Calculated properties

GGA-PBE gives WC-type molybdenum mononitride a calculated density of 8.955 g cm⁻³, a mean distance to the closest neighbouring atom of 2.188 angstrom, a lattice constant a of 2.873 angstrom, a cell length c of 2.853 angstrom and an average nearest-neighbor distance at the 6-coordinate Mo site of 2.188 angstrom. Experimentally, it has a = 2.86, c = 2.8 Å (Bh (WC type)). Experimentally, MoN (hexagonal) has a density of 9.2 g/cm³ (298 K).

CHGNet 0.3.0 (machine-learned potential) gives HfTiSi₂ (Pmc2₁) (uniaxial strain ∥ [100]: +2.4%) a strain energy of 1.730 meV per atom and a longitudinal stress in uniaxial tension (+) or compression (−) of 1.304 GPa.

GGA-PBEsol predicts that elemental antimony (I4₁/amd) has a N(E) within ~0.4 eV of E_F of 0.527 states/eV per atom and a maximum zone-centre vibrational frequency of the computational cell of 103.8 1/cm.

revPBE+D3 gives Cd6SSe2Te3 (Cm) (-2.25% biaxial strain in the (001) plane) a calculated band-gap energy of 0.3 eV.

GLLB-SC predicts that Zn₂SnGeN₄ (Pc) (-1.5% biaxial strain parallel to (010)) has a calculated minimum vertical band gap of 1.591 eV.

SCAN gives TiVS₄ (P3̄m1) (-2.4% biaxial strain parallel to (0001)) a magnetic moment of 0.1 μB per atom.

SCAN predicts that CuFeOSe (P4/nmm) (with the lattice vectors of CuFeOS) has a N(E) within ~0.2 eV of E_F of 0.453 states/eV per atom, a spin polarization around the Fermi energy of -36.18 % and a maximum spin magnetic moment on a single atom of 3.793 μ_B.

GGA-PBEsol predicts that MgZn₃O₄ (Cm) ((001) biaxial strain, ε_∥ = +4.5%, ε_⊥ = 0) has a calculated minimum vertical band gap of 0.933 eV. Experimentally, MgZn3O4 (alloy, P63mc) has a band gap of 3.83 eV (film, optical absorption).

PET-MAD-S 1.6 (machine-learned potential) gives cubic perovskite cesium lead trifluoride (uniaxial strain ∥ [001]: +1.5%) a strain energy of 1.291 meV per atom and a longitudinal stress in uniaxial tension (+) or compression (−) of 1.200 GPa.

GGA-PBEsol predicts that manganese germanium nitride (P3m1) (+2% biaxial strain parallel to (0001)) (remark: not the ground state) has a N(E) within ~0.2 eV of E_F of 0.624 states/eV per atom, a mean Fermi velocity ⟨v_F⟩ of 2.572 10⁵ m/s, a spin polarization around the Fermi energy of -0.59 % and a maximum spin magnetic moment on a single atom of 2.690 μ_B. Experimentally, unstrained MnGeN2 (Pna21) has an ordered moment of 3.5 μB (for Mn, 298 K).

DFT-LDA gives FePb₂TaO₆ (Pmna) (remark: not the ground state; doubtful: it includes the strain energy of another functional's geometry) a total energy with respect to the C2/m-ordered phase of -31.39 meV per atom.

PBE0@PBE gives MgZnO₂ (C2/m) a calculated band-gap energy of 4.5 eV. Experiment gives Mg0.5Zn0.5O (alloy) a band gap of 4.5 eV (film, metastable solid solution).

LDA (VWN) predicts that LaSnAlTiO6 (F-43m) has a calculated band-gap energy of 2.0 eV.

PET-OMat-S+D3(BJ) (machine-learned potential) gives Ba₂ZrSnO₆ (P4/mmm) (-0.5% biaxial strain parallel to (001)) a cell volume per atom of 15 Å^3/atom.

r²SCAN predicts that Ga₂Al₄As₃Sb₃ (Cm) (+6.75% [100]/[010] shear strain) has a calculated minimum vertical band gap of 0.588 eV.

GGA-PBEsol gives Ru₂PtNi (P4mm) (-1.2% biaxial strain parallel to (001)) a N(E) within ~0.2 eV of E_F of 1.192 states/eV per atom, a mean Fermi velocity ⟨v_F⟩ of 3.796 10⁵ m/s, a strain energy of 5.926 meV per atom and an average in-plane stress (σ_xx + σ_yy)/2 (tensile > 0) of -6.170 GPa.

PET-OMat-S (machine-learned potential) predicts that Ni₄GeSi₃ (Pm) (remark: without LO-TO splitting) has a highest phonon wavenumber at q = 0 (without LO–TO splitting) of 391 1/cm.

GGA-PBE predicts that Hf₃CoPd₂Si₃ (P2₁/m) has a cell volume per atom of 16 Å^3/atom.

DFT-LDA predicts that BeAl (Pm3̄m) has a heat of formation of 0.3 eV atom⁻¹.

GGA-PBEsol predicts that monoclinic ZrO2 (P21/c) has a static k value of 20. In experiments on it, the static permittivity is 25 (monoclinic).

CHGNet 0.3.0 (machine-learned potential) gives SiGe₇ (Pmm2) (-1% biaxial strain parallel to (100)) a cell volume per atom of 23 Å^3/atom.

PET-OMat-S+D3(BJ) (machine-learned potential) predicts that InGaP₂ (P3m1) has a cell volume per atom of 23 Å^3/atom.

r²SCAN+rVV10 predicts that InBNP (P3m1) (remark: doubtful: it includes the strain energy of another functional's geometry) has a heat of formation of 0.2 eV atom⁻¹.

GGA-PBEsol predicts that Y₆ScGaN₈ (P2/m) has a cell volume per atom of 13 Å^3/atom.